rigid-ion Morse (force field) gives BaCaSn2O6 [P4/mmm] (-0.8% (001) biaxial strain) an average volume per atom of 13.3 Å³ per atom.
DFT (PBEsol) gives CdHgS2 [P3m1] (-1% [0001] uniaxial strain) (remark: without LO-TO splitting) an ω_max(Γ) of 292 cm⁻¹.
DFT (PBEsol) predicts that cobaltous oxide (CoO) [R3m] (-2% (0001) biaxial strain) has a strain perpendicular to the (0001) plane of 2.280 %.
DFT (PBE) predicts that Fe3Co2Ni [Cmmm] (-0.75% (010) biaxial strain) has a calculated electronic band gap of 0.00 eV.
vdW-DF-C09 predicts that TiV3O8 [P2/m] (at a pressure of 15 GPa) has a near-Fermi-level density of states (DOS, window half-width ≈ 0.4 eV) of 0.460 states/eV per atom, an electron spin polarization in an energy window around E_F of 74.75 % and a largest single-site spin moment (m_max) of 1.111 μB.
AM05 predicts that Mg2AlTaO6 [Fm-3m] has an average volume per atom of 10.9 Å³ per atom.
GW (G0W0 from PBE) gives ScAlN2 [P-6m2] a calculated smallest valence-to-conduction band gap at the same k-point of 2.731 eV.
PET-OMAD-S (machine-learned potential) predicts that MgZr2N3Br [P4/mmm] (at the lattice parameters of MgZr2N3I) has a VRH shear modulus G of 48.95 GPa, a modulus of elasticity (Hill average) of 117.4 GPa, a stiffness matrix element C11 of 283.4 GPa, a stiffness matrix element C12 of 110.7 GPa, a stiffness matrix element C13 of 21.23 GPa and a stiffness matrix element C33 of 30.19 GPa.
PBEsol+D3(BJ) predicts that MgZn6O7 [R3m] (+1% (0001) biaxial strain) has a directionally averaged hole effective mass (harmonic mean) of 0.572 m₀.
r2SCAN meta-GGA gives AgCrGeO4 [P6_222] a largest single-site spin moment (m_max) of 2.870 μB.
DFT (PBEsol) gives CaPt5 [P6/mmm] an average volume per atom of 17.8 Å³ per atom.
r2SCAN meta-GGA predicts that Hf2Zr3S10 [I4/mmm] has a near-Fermi-level density of states (DOS, window half-width ≈ 0.4 eV) of 0.131 states/eV per atom.
DFT (PBEsol) predicts that InGaAl2O6 [Cm] (-1% (010) biaxial strain) has a strain energy per atom of 2.193 meV/atom and an avg. in-plane stress (+ = tension) of -3.230 GPa.
DFT (PBE) predicts that ZnSnBi2 [R3m] (+4.5% [11-20]/[0001] shear strain) has a near-Fermi-level density of states (DOS, window half-width ≈ 0.2 eV) of 0.155 states/eV per atom, an average Fermi velocity of 5.780 10⁵ m/s, a strain energy per atom of 2.717 meV/atom and a σ_shear of 0.488 GPa.
DFT-LDA gives HfTaSi2 [Pmmm] an average volume per atom of 15.9 Å³ per atom.
DFT (PBEsol) predicts that elemental tin (Sn) [Ia-3] (-1% [001] uniaxial strain) has an average volume per atom of 31.3 Å³ per atom. In the lab, unstrained Sn (I41/amd) shows a volume of 27.06 Å³/atom (298 K, diffraction).
DFT (PBE) predicts that V3Cr3B [Fd-3m] has a net spin moment of 0.00 μB/atom.
DFT (PBE) predicts that Fe5Ni [P-6m2] (on the lattice of Ru5Ni) has a direction-averaged resistivity scaling figure of merit (ρ_0λ) of 8.485 10⁻¹⁶ Ω m², a basal-plane ρλ of 7.855 10⁻¹⁶ Ω m² and a product of resistivity and electron mean free path along the c direction of 10.10 10⁻¹⁶ Ω m².
r2SCAN+D3(BJ) gives Zn2Sn2Se3Te3 [Cm] (remark: doubtful: it includes the strain energy of another functional's geometry) a ΔH_f of -0.26 eV/atom.
PET-OMat-S (machine-learned potential) predicts that Au4Ag5Sb3 [P3m1] (remark: without LO-TO splitting) has an ω_max(Γ) of 123 cm⁻¹.
r2SCAN meta-GGA gives lead(II) zirconate (PbZrO3) [P4mm] a calculated smallest valence-to-conduction band gap at the same k-point of 3.085 eV.
DFT (PBE) gives SnSiO4 [I-4] a m_e* of 0.62 m₀.
DFT (PBEsol) gives Ga6P5As [Cm] a ΔH_f of -0.39 eV/atom.
DFT (PBEsol) predicts that TiSiC2 [P6_3mc] (remark: doubtful) has an average high-frequency dielectric constant of 15.13 and a long-wavelength refractive index n_∞ averaged over polarisation directions of 3.889.
MACE-MPA-0 (machine-learned potential) gives GaAl3N4 [Pm] (Pm order with 33% unlike pairs) a ΔH_f of -1.23 eV/atom.
DFT (PBE) predicts that rock-salt muriate of potash [Fm-3m] has an average volume per atom of 32.5 Å³ per atom. In experiments on KCl (Fm-3m), the volume is 31.08 Å³/atom (298 K, diffraction).
PET-MAD-S 1.6 (machine-learned potential) predicts that TaNbRu6 [P4/mmm] has a bulk modulus K of 241 GPa.
DFT (PBEsol) gives Ba2CdTeS6 [I4/m] (at a pressure of 1.5 GPa) an a-axis lattice constant of 6.604 angstrom, a length of lattice vector c of 11.43 angstrom, a mass density of 4.713 g/cm³, an average nearest-neighbour interatomic distance of 2.662 angstrom, a d_min(Te–first shell) of 2.584 angstrom and a d_max from Te to its first coordination shell of 2.662 angstrom.
DFT (PBE) gives cubic vanadium(III) nitride a bulk modulus K of 317 GPa. In experiments on VN (Fm-3m), the bulk modulus is 268 GPa (single crystal, film, Voigt-Reuss-Hill average of measured single-crystal elastic constants).
r2SCAN meta-GGA predicts that CoNi2Si6 [Immm] (+2% uniaxial strain along [010]) has an average volume per atom of 12.8 Å³ per atom.
PBE+D3(BJ) gives Al2PAs [R3m] a directionally averaged hole effective mass (harmonic mean) of 0.286 m₀.
DFT (PBEsol) gives BiRuO3 [R3c] (+1.5% [0001] uniaxial strain) a near-Fermi-level density of states (DOS, window half-width ≈ 0.2 eV) of 0.714 states/eV per atom.